Computed values

With DFT (PBEsol), we obtain for a film with its surfaces parallel to the (001) planes of TiSi (about 10 Å thick, with V for the outermost Si) a net magnetic moment of 0.13 μB per atom. Calculations on SrCaVTaO6 (Pmmm, #47) with DFT (PBE) yield a net magnetic moment of 0.20 μB per atom. With DFT (PBEsol), we obtain for the (100) surface of VNbO4 (I-4m2) (7.7 Å film) a net magnetic moment of 0.32 μB per atom. With DFT-LDA, we obtain for Fe3Ni (Fm-3m, #225) a net magnetic moment of 2.10 μB per atom. With DFT (PBE), we obtain for LiNbO3-type GaFeO3 (remark: not the ground state) a net magnetic moment of 0.99 μB per atom. In the lab, GaFeO3 (orthorhombic Pc2_1n, Pna21) shows a saturation moment per atom of 0.09 μB (ceramic, 5 K, vibrating sample magnetometry). Calculations on a (010)-oriented surface of NbMnP (Pnma, #62) (7.1 Å film) with DFT-LDA yield a net magnetic moment of 0.41 μB per atom. With DFT (PBE), we obtain for a (110)-oriented surface of CoCu3 (Fm-3m, #225) (4.1 Å film) a net magnetic moment of 0.43 μB per atom. Calculations on FeWCoNi (Cmme, #67) with DFT (PBE) yield a net magnetic moment of 0.51 μB per atom. With rev-vdW-DF2, we obtain for brucite-type H2MnO2 (remark: not the ground state) a net magnetic moment of 1.00 μB per atom. With DFT-LDA, we obtain for a two-dimensional structure of O1-CoO2 (4 layers) a net magnetic moment of 0.26 μB per atom. Calculations on a (110)-oriented surface of MoNiSi (F-43m, #216) (7.9 Å film) with r2SCAN meta-GGA yield a net magnetic moment of 0.28 μB per atom. With r2SCAN meta-GGA, we obtain for a (110) film of CoNiAl2 (about 10 Å thick, with Mn for the outermost Al) a net magnetic moment of 1.05 μB per atom. With DFT (PBEsol), we obtain for a (110) film of Fe3Al (about 8 Å thick, with Ru for the outermost Fe) a net magnetic moment of 0.92 μB per atom. With DFT (PBEsol), we obtain for a (001)-oriented surface of Co5Ni (P2/m, #10) (12.0 Å film) a net magnetic moment of 1.48 μB per atom. With DFT (PBE), we obtain for a (110) film of CoFe (about 12 Å thick) a net magnetic moment of 2.25 μB per atom. With WC, we obtain for a (0001)-oriented surface of α-Co (14.1 Å film) a net magnetic moment of 1.62 μB per atom. Calculations on a two-dimensional structure of CoCrS2Br2 (Pmm2, #25) (1 layer) with rev-vdW-DF2 yield a net magnetic moment of 0.50 μB per atom. With rVV10, we obtain for a two-dimensional structure of MnNiCl2Br2 (C2/m, #12) (2 layers) a net magnetic moment of 1.17 μB per atom. With DFT-LDA, we obtain for a (11-20)-oriented surface of CoRu (R-3m, #166) (5.2 Å film) a net magnetic moment of 0.65 μB per atom. With DFT (PBE), we obtain for a film with its surfaces parallel to the (11-20) planes of CoAg (about 8 Å thick ({110} on the underlying cubic axes)) a net magnetic moment of 0.88 μB per atom. Calculations on a (10-10)-oriented surface of K2RhF6 (P-3m1, #164) (14.8 Å film) with DFT (PBEsol) yield a net magnetic moment of 0.11 μB per atom. Calculations on the (010) surface of Fe2Co (Fmmm) (9.9 Å film) with DFT (PBEsol) yield a net magnetic moment of 2.31 μB per atom. Calculations on a (11-20)-oriented surface of WC-type VC (7.0 Å film) with r2SCAN meta-GGA (remark: doubtful) yield a net magnetic moment of 0.00 μB per atom. With PBEsol+U, we obtain for PrYH6 (P4/mmm, #123) a net magnetic moment of 0.29 μB per atom. With BLYP, we obtain for a (001)-oriented surface of B20 MnSi (P213, #198) (8.9 Å film) a net magnetic moment of 0.76 μB per atom. With r2SCAN meta-GGA, we obtain for FeCu5PtNi (Amm2, #38) a net magnetic moment of 0.49 μB per atom. Calculations on CoCu (P-3m1, #164) with DFT (PBE) yield a net magnetic moment of 0.82 μB per atom. With DFT (PBEsol), we obtain for the (101) surface of RbFe2As2 (I4/mmm) (10.7 Å film) (remark: doubtful) a net magnetic moment of 0.35 μB per atom. Calculations on FePt4Ni3 (P-4m2, #115) with DFT (PBE) yield a net magnetic moment of 0.75 μB per atom. With HSE03, we obtain for a (001)-oriented surface of cubic Mo4GaS8 (14.5 Å film) a net magnetic moment of 0.08 μB per atom. Calculations on a two-dimensional structure of Cr2Br3Cl3 with DFT (PBE) yield a net magnetic moment of 0.75 μB per atom. Calculations on cubic NiO with DFT (PBE) yield a net magnetic moment of 0.88 μB per atom.